Task: estimate the PBE0@PBE result for scheelite-type ZrSiO₄ (+2% biaxial (100) strain at constant perpendicular cell length).
Answer: calculated band gap 6.98 eV
Experimentally, unstrained ZrSiO4 (phase not stated) has a band gap of 6.5 eV (approximate).

Q: What does HSE06@PBE give for SnNCl in P3m1 (-3% uniaxial strain along [1-100])?
A: The calculated band gap is 1.99 eV.

Q: What does PBE0 give for ScInN2 in P3m1?
A: The calculated band gap is 3.11 eV.

Q: What does DFT-r2SCAN give for tetragonal Ba₂RuNbO₆ in No. 123 (ε_[110] = +1%, uniaxial)?
A: The calculated band gap is 0.00 eV.

Task: estimate the PBEsol0 result for tetragonal ordered In₀.₂₅Ga₀.₇₅P in No. 115 (in the InGa₃As₄ lattice).
Answer: calculated band gap 1.96 eV

Q: What does PBE0 give for ZnV2O6 in C2 (+2.25% biaxial strain in the (001) plane)?
A: The calculated band gap is 4.82 eV.
In the lab, unstrained ZnV2O6 (C2/m) shows a band gap of 2.09 eV (powder, diffuse reflectance).

Task: estimate the BLYP result for tetragonal ordered Hf₀.₅Zr₀.₅O₂ in No. 115.
Answer: calculated band gap 4.11 eV

Q: What does DFT-PBEsol give for Cu2ZnSnS4 in I-42m (remark: doubtful: the gap is so narrow that the bands may be crossed or inverted)?
A: The calculated band gap is 0.02 eV.

Task: estimate the PW91 result for trigonal TaCo₂Cu in No. 156.
Answer: calculated band gap 0.00 eV

Q: What does DFT-PBE give for hexagonal Ni₂Si (6 GPa)?
A: The calculated band gap is 0.00 eV.
In experiments on Ni2Si (Pnma) at ambient pressure, the band gap is 0 eV (metallic, no gap).

Task: estimate the GW (G0W0@PBE) result for rock salt CaSe.
Answer: calculated band gap 3.87 eV
As measured, it has a band gap of 3.85 eV (NaCl type, single crystal, 2 K, indirect, X conduction band to Gamma valence band).

Q: What does HSEsol give for Sc2O2Se in I4/mmm (at 6 GPa)?
A: The calculated band gap is 1.97 eV.

Q: What does DFT-HSE06 give for rhombohedral YSc₂GaN₄ in No. 166 (in the YSc₂InN₄ lattice)?
A: The calculated band gap is 1.57 eV.

Task: estimate the PBE0 result for tetragonal ordered Sc₀.₆In₀.₄N in No. 139 (ε_biax = -2% in the (001) plane).
Answer: calculated band gap 1.96 eV

Q: What does DFT-PBEsol give for Ta6AgAl in Pm-3 (+1.5% biaxial strain in the (001) plane, other dimensions held)?
A: The calculated band gap is 0.00 eV.

Task: estimate the DFT-PBE result for cubic MoOSe in No. 198.
Answer: calculated band gap 0.00 eV

Q: What does DFT-PBEsol give for trigonal LaLuO₃ in No. 156 (+1.5% [11-20] uniaxial strain, lateral dimensions fixed)?
A: The calculated band gap is 4.11 eV.
As measured, LaLuO3 (Pnma) has an optical gap of 5.6 eV (at an unstated temperature, on a single crystal).

Task: estimate the vdW-DF-C09 result for TiO2 in P3121 (+2% biaxial strain in the (0001) plane).
Answer: calculated band gap 3.36 eV
Measurements on unstrained TiO2 (phase not stated) find a band gap of 3.2 eV (pure).

Task: estimate the HSEsol result for tetragonal BaTiO₃ (ε_biax = +1.6% in the (100) plane).
Answer: calculated band gap 3.23 eV
In experiments on unstrained BaTiO3 (tetragonal, P4mm), the band gap is 3.3 eV.

Task: estimate the DFT-PBE result for trigonal Cu₂InAlSe₄ in No. 164.
Answer: calculated band gap 0.49 eV

Task: estimate the HSE06@PBE result for monoclinic Ga₂Al₂PAs₃ in No. 8 (ε_[100] = +1%, uniaxial).
Answer: calculated band gap 1.83 eV

Q: What does DFT (LDA) give for rhombohedral ordered GaTe₀.₅Se₀.₅ in No. 160 (ε_[1-100] = +2.25%, uniaxial)?
A: The calculated band gap is 0.18 eV.
In experiments on GaTe0.5Se0.5 (alloy, monoclinic, C2/m), the band gap is 1.8 eV (nanostructure, photoluminescence).

Q: What does optB88-vdW give for La2ZnSiO6 in P4/mmm?
A: The calculated band gap is 0.98 eV.

Q: What does DFT-PBE give for Sn2SSe in P4/mmm?
A: The calculated band gap is 0.00 eV.

Task: estimate the DFT-PBE result for rhombohedral Cs₂TiCl₃Br₃ in No. 160 (3 GPa).
Answer: calculated band gap 1.48 eV

Task: estimate the rev-vdW-DF2 result for hexagonal ordered W₀.₅Mo₀.₅Se₂ in No. 187 (ε_biax = +1.5% in the (0001) plane).
Answer: calculated band gap 0.74 eV
Measurements on W0.5Mo0.5Se2 (monolayer, P63/mmc) find an optical gap of 1.63 eV (monolayer, 12 K, photoluminescence).

Task: estimate the DFT-r2SCAN result for trigonal HgTe in No. 154.
Answer: calculated band gap 0.48 eV
Measurements on HgTe (zincblende, F-43m) find a band gap of 0.0 eV (298 K, zero-gap, direct).

Task: estimate the HSE06@PBE result for trigonal Mg₄GeSiO₈ in No. 156.
Answer: calculated band gap 5.82 eV

Q: What does r2SCAN+rVV10 give for trigonal Hf₃S₅Se in No. 156?
A: The calculated band gap is 0.91 eV.
Experimentally, Hf3S5Se (alloy, P-3m1) has a band gap of 1.73 eV (300 K, optical absorption edge).

Task: estimate the HSE06@PBE result for an atomically thin sheet of InTe.
Answer: calculated band gap 2.30 eV

Q: What does DFT-PBE give for monoclinic GaAl₂N₂P in No. 4 (ε_[100] = +2%, uniaxial)?
A: The calculated band gap is 2.51 eV.

Task: estimate the HSEsol result for fluorite-type SiO₂.
Answer: calculated band gap 3.45 eV
When SiO2 (phase not stated) is measured, the band gap is 9.0 eV (indirect).